DFT results

We ran PBE on a 2D sheet of FeCl3 (remark: not the ground state) and found that its ionization energy is 7.2 eV.

We ran PBE on WS3 in Cmcm, #63 and found that its formation energy per atom is -0.2 eV per atom.

When Ga5P2As3 in Imm2 (-1% uniaxial strain along [010]) is calculated with GFN1-xTB (tight binding), the strain-induced change in total energy is 0.651 meV/atom and the tension-positive uniaxial stress is -0.915 GPa.

We ran r2SCAN on ZrCo6Ge3Si3 in P-6m2, #187 and found that its formation energy per atom is -0.4 eV per atom.

We ran PET-OMat-S (machine-learned potential) on Cs2AuCoF6 in Fm-3m, #225 (remark: without LO-TO splitting) and found that its maximum zone-center phonon frequency (no LO-TO splitting) is 329 1/cm.

We ran HSE06@PBE on a 2D sheet of Al6Se5S and found that its ionization energy is 6.4 eV.

When Ba3ZrHf2O9 in P4/mmm, #123 is calculated with PBE+rVV10L, the atomic volume is 15 Å³/atom.

We ran HSE06 on ordered SnS0.8Se0.2 in I4/mmm, #139 (remark: doubtful: the step to a band edge, which was taken from another method's bands, may not hold here) and found that its calculated electronic band gap is 0.0 eV. Experiment gives SnS0.8Se0.2 (alloy, orthorhombic, Pnma) a smallest direct gap of 1.2 eV (film, UV-Vis transmission).

When Ge2SbGaTe5 in P3m1, #156 is calculated with PET-MAD-S 1.6 (machine-learned potential) (remark: doubtful: it includes the strain energy of another functional's geometry), the formation energy per atom is -0.1 eV per atom.

When antiperovskite Ca3PbO in Pm-3m, #221 (P = 1 GPa) is calculated with RPBE+D3, the bulk modulus B is 49 GPa.

We ran CHGNet 0.3.0 (machine-learned potential) on MgMn6Sn6 in P6/mmm, #191 and found that its atomic volume is 18 Å³/atom.

When Sr2ZrTiO6 in Pmm2, #25 is calculated with PBEsol, the cell length a is 4.014 angstrom, the b lattice parameter is 7.955 angstrom, the lattice constant c is 4.118 angstrom, the crystal density is 5.182 g/cm3 and the average nearest-neighbor distance ⟨d_NN⟩ is 2.079 angstrom.

We ran PBE on Mg2SmCo9 in P63/mmc and found that its formation energy per atom is 0.0 eV per atom.

We ran PET-MAD-S 1.6 (machine-learned potential) on ordered Cd0.75Zn0.25S in Pm, #6 (biaxially strained by +1% in the (001) plane) and found that its atomic volume is 24 Å³/atom.

We ran r2SCAN+D3(BJ)-ATM on rhombohedral double perovskite Ba2BiTaO6 and found that its calculated min. direct gap is 2.918 eV. As measured, Ba2BiTaO6 (R-3) has a band gap of 3.2 eV (film, 40 nm, optical absorption).

When Sc2InAlO6 in R3 (+2% biaxial strain in the (0001) plane) is calculated with SCAN, the calculated electronic band gap is 3.6 eV.

We ran MACE-MPA-0 (machine-learned potential) on double perovskite Sr2ZnWO6 in P21/c, #14 (biaxially strained by -1% in the (001) plane) and found that its atomic volume is 13 Å³/atom. In the lab, unstrained Sr2ZnWO6 (P21/c) shows a volume of 12.52 Å³/atom (diffraction).

We ran LDA on BiSbTe3 in R3m, #160 (remark: without LO-TO splitting) and found that its maximum zone-center phonon frequency (no LO-TO splitting) is 158 1/cm. When BiSbTe3 (alloy, R-3m) is measured, the highest zone-centre phonon is 155.5 cm⁻¹ (Raman).

We ran r2SCAN+D3(BJ) on Bi3SbSTe5 in P1, #1 (shear strain of +1.5% between the [010] and [100] directions) and found that its average nearest-neighbor distance ⟨d_NN⟩ is 2.931 angstrom, its shortest S–X distance (X in the first shell) is 2.544 angstrom and its distance from S to its farthest first-shell neighbor is 2.872 angstrom.

We ran PBE+D3(BJ) on ordered GaTe0.5Se0.5 in P3m1, #156 and found that its formation energy per atom is -0.4 eV per atom.

We ran SevenNet-l3i5 (machine-learned potential) on Hg4SiS6 in Cc, #9 and found that its atomic volume is 25 Å³/atom. Experiment gives Hg4SiS6 (Cc) a volume of 22.96 Å³/atom (diffraction).

When ordered Ga0.75Al0.25P in Amm2, #38 ((001)-plane biaxial strain: +1.5%, cell clamped out of plane) is calculated with PBEsol, the calculated electronic band gap is 1.4 eV.

We ran GW (G0W0 from PBE) on ScCu2InO4 in P-3m1, #164 (+2% [1-100] uniaxial strain) and found that its calculated electronic band gap is 1.6 eV.

We ran GW (G0W0 from PBE) on BaTiO3 in Amm2 (-0.8% biaxial strain in the (001) plane) and found that its calculated min. direct gap is 4.025 eV. As measured, unstrained BaTiO3 (P4mm) has a smallest direct gap of 3.05 eV (298 K, optical absorption).

We ran PBEsol+SOC on Cd3ZnS2Se2 in Cmm2 and found that its effective mass of electrons is 0.09 mₑ.

We ran LDA on NaAlSi in P4/nmm, #129 ((001)-plane biaxial strain: +2.25%, cell clamped out of plane) and found that its DOS within ~0.2 eV of E_F is 0.139 states/eV per atom, its strain-induced change in total energy is 7.260 meV/atom and its average in-plane stress (tensile positive) is 2.540 GPa.

We ran PBE on rhombohedral Bi (remark: doubtful) and found that its relative total energy (Pm-3m phase taken as zero) is -56.90 meV/atom.

When ordered Ge0.6Si0.4 in R-3m, #166 ((0001)-plane biaxial strain: +2.4%, cell clamped out of plane) is calculated with PBEsol, the average nearest-neighbor distance ⟨d_NN⟩ is 2.428 angstrom, the shortest Si–X distance (X in the first shell) is 2.412 angstrom and the distance from Si to its farthest first-shell neighbor is 2.453 angstrom.

We ran PBEsol on NiTa2O6 in P-1, #2 (biaxially strained by +2% in the (001) plane) and found that its magnetic moment is 0.2 μB per atom.

When ScAlO3 in R32, #155 is calculated with PBEsol, the effective mass of electrons is 1.78 mₑ.

When a sheet of GaTe is calculated with PET-OMAD-S (machine-learned potential), the average two-dimensional elastic modulus E_2D is 54.58 N/m.

We ran WC on KScSn2O6 in Amm2, #38 (at the lattice parameters of KScTi2O6) and found that its calculated electronic band gap is 2.7 eV.